Formula  Symmetry  System  Method  Remark  Result  experiment
Cd4S3Se  P3m1  V_Cd[0] (site 3 of 4), relative to the pure elements, supercell of 32 atoms  r2SCAN+D4  doubtful: it includes the strain energy of another functional's geometry  ΔEf 4.4 eV  -
BaPtAl2  Cmcm  (001) surface, 14.6 Å film  HSE06  -  DOS within ~0.2 eV of EF 0.455 states/eV per atom  -
Ga6NP3As2  Pm  Si_Ga (site 5 of 6), 1 out of 12  LDA  doubtful: it includes the strain energy of another functional's geometry  substitution energy 0.4 eV  -
Zr4SiGe7  Cm  -  SevenNet-l3i5 (machine-learned potential)  -  formation energy -0.6 eV atom⁻¹  -
(100)-oriented AlPd7Ge2 surface  I4/mmm  8.0 Å thick layer  HISS  -  theoretical band gap 0.0 eV  -
Ca2Au3Zn4Sn  P-4m2  neutral B interstitial, 30-atom cell  r2SCAN+rVV10  -  DOS within ~0.4 eV of EF 0.370 states/eV per atom  -
(110)-oriented CoCrV2 surface  P4/mmm  6.1 Å thick layer  PET-OMat-S (machine-learned potential)  -  surface energy γ 2.7 J/m2  -
(110)-oriented Ga3PdIr2 surface  P4/mmm  8.2 Å thick layer  v2-sregTM  doubtful  DOS within ~0.2 eV of EF 0.522 states/eV per atom  -
TiHf5N6  P-6m2  Bi_Hf (site 3 of 3), 1 out of 20  HSE06  -  substitution energy 7.5 eV  -
ZnLa2Ca  Immm  -  PET-OMat-S (machine-learned potential)  -  shear modulus (VRH average) 15.18 GPa; VRH-averaged elastic modulus E 38.24 GPa; ν (Hill average) 0.260; longitudinal sound speed in the polycrystalline material 3.071 km s⁻¹; polycrystalline transverse sound velocity 1.750 km s⁻¹; ΘD (elastic) 182.2 K  -
cubic Hf3N4  I-43d  -  r²SCAN  -  unit-cell parameter a 6.708 Å  a = 6.701 Å (powder X-ray diffraction)
A15 Mo3Ge  Pm-3n  -  PBEsol  -  DOS within ~0.4 eV of EF 0.500 states/eV per atom  -
CrS2  R3m  freestanding sheet, 3 layers thick  HISS  -  theoretical band gap 1.0 eV  -
Ti2InN  P63/mmc  Sc substituting for In, 1 in 8  r2SCAN+SOC  -  DOS within ~0.4 eV of EF 0.551 states/eV per atom  -
Hf3MoRu2  P4/mmm  (110) surface, 4.5 Å film  r2SCAN+SOC  doubtful: it includes the strain energy of another functional's geometry  surface energy γ 2.3 J/m2  -
MgCd2Zn2S5  Cm  -  r²SCAN  -  theoretical lowest direct band-gap energy E_dir 2.275 eV  -
MgBa2F6  I4/mmm  -  SevenNet-0 (machine-learned potential)  -  second-order elastic constant C44 30.65 GPa; ν (Hill average) 0.273; longitudinal sound speed in the polycrystalline material 4.408 km s⁻¹; polycrystalline transverse sound velocity 2.463 km s⁻¹; ΘD (elastic) 327.3 K  -
GaCo2Y2  P4/mbm  V_Ga[0], 30 atoms per supercell  r2SCAN+rVV10  -  DOS within ~0.4 eV of EF 0.817 states/eV per atom; spin polarization near EF -33.63 %; net spin magnetization integrated over the cell 11.71 Bohr magnetons; largest local spin magnetic moment μ_spin 1.415 Bohr magnetons  -
RbInP  C2/m  -  PBEsol  -  softest optical mode frequency at q = 0 (negative if unstable) 60.34 cm⁻¹  -
Zr3N2  Immm  -  r²SCAN  -  DOS within ~0.4 eV of EF 0.412 states/eV per atom; shear modulus (VRH average) 112.8 GPa; VRH-averaged elastic modulus E 283.0 GPa; ν (Hill average) 0.255; longitudinal sound speed in the polycrystalline material 7.082 km s⁻¹; polycrystalline transverse sound velocity 4.061 km s⁻¹  -
(110)-oriented RuHf2 surface  P4/mmm  6.8 Å thick layer  r²SCAN  -  average nearest-neighbour interatomic distance 2.758 Å; slab thickness d between the centres of the outermost atoms 4.604 Å; min. internuclear distance 2.662 Å  -
Au2Ag7InSn2  Amm2  neutral Sn vacancy (next to 6 Ag, 2 In and 4 Sn), 36-atom cell  r²SCAN  doubtful  DOS within ~0.4 eV of EF 0.234 states/eV per atom  -
W3Cr  Fm-3m  Ni substituting for Cr, 1 in 8  SevenNet-l3i5 (machine-learned potential)  -  substitution energy 0.2 eV  -
Ru12RhPd  P2/m  -  SG4  -  theoretical band gap 0.0 eV  -